First-principles data

Q: What does SCAN give for full-Heusler TiFe2Si?
A: The volume is 11.2 Å³/atom.

Q: What does hybrid DFT (HSE06) give for ordered In0.25Ga0.25Al0.5P [#111]?
A: The volume is 21.6 Å³/atom.

Q: What does LAK give for Ba2 La1 Pt3 Sn3 [#155]?
A: The volume is 29.4 Å³/atom.

Q: What does DFT (PBEsol) give for ordered In0.5Al0.5P0.75As0.25 [#115]?
A: The volume is 23.4 Å³/atom.

Q: What does DFT (LDA) give for Cl1 Sb1 Se1 [#186]?
A: The volume is 26.2 Å³/atom.

Task: estimate the hybrid DFT (HSE06) result for ordered Ga0.75Al0.25P0.25As0.75 [#38] (ε_biax = +1.5% in the (001) plane).
Answer: volume 22.7 Å³/atom

Task: estimate the rVV10 result for Se6 Sn2 Te1 [#12].
Answer: volume 27.8 Å³/atom

Q: What does r²SCAN+D3(BJ) give for Cd4 Hg1 Mg1 Se5 Te1 [#8]?
A: The volume is 29.1 Å³/atom.

Task: estimate the hybrid DFT (HSE06) result for Cs2 Pd1 Se2 [#71].
Answer: volume 32.8 Å³/atom

When unstrained VPd3 (I4/mmm) is measured, the volume is 14.34 Å³/atom (diffraction).
Task: estimate the DFT (r2SCAN) result for L12 VPd3 (+1.5% axial strain in the [111] direction) (remark: not the ground state).
Answer: volume 14.7 Å³/atom

Q: What does DFT (PBEsol) give for Be2 Se4 Te1 Zn3 [#160] (ε_biax = -3% in the (11-20) plane)?
A: The volume is 20.4 Å³/atom.

Task: estimate the SevenNet-l3i5 (machine-learned potential) result for kesterite Ag2ZnSnS4.
Answer: volume 23.7 Å³/atom

Task: estimate the hybrid DFT (HSE06) result for ordered Ga0.2In0.8P0.4As0.6 [#44] (ε_biax = +1% in the (001) plane).
Answer: volume 26.4 Å³/atom

Q: What does DFT (PBEsol) give for Pt3Pd6Tl2Cd [C2/m]?
A: The volume is 16.0 Å³/atom.

Task: estimate the r²SCAN+D3(BJ)-ATM result for ordered Mg0.5Cd0.5SnP2 [#82].
Answer: volume 25.0 Å³/atom

Task: estimate the PET-OMAD-S (machine-learned potential) result for Be1 Mg3 S2 Se2 [#160].
Answer: volume 22.0 Å³/atom

Q: What does SevenNet-0 (machine-learned potential) give for RbCdBiF6 [P312]?
A: The volume is 21.8 Å³/atom.

Q: What does DFT (PBEsol) give for Al1 N1 Nb2 [#194]?
A: The volume is 13.7 Å³/atom.

Measurements on CoAs2 (P21/c) find a volume of 15.42 Å³/atom (diffraction).
Q: What does DFT (PBEsol) give for CoAs2 [P21/c]?
A: The volume is 15.0 Å³/atom.

Task: estimate the DFT (PBEsol) result for ordered Ga0.75Al0.25P0.75As0.25 [#160].
Answer: volume 20.8 Å³/atom

Task: estimate the DFT (PBEsol) result for ordered Al0.25Sc0.25In0.5N [#8].
Answer: volume 11.2 Å³/atom

Q: What does DFT (PBEsol) give for Al2SnS [I-42d]?
A: The volume is 24.5 Å³/atom.

Q: What does DFT (PBEsol) give for Zr2TaIr [P42/mmc]?
A: The volume is 18.2 Å³/atom.

Task: estimate the DFT (PBEsol) result for Ga2 Hf1 Mg1 O6 [#146].
Answer: volume 10.5 Å³/atom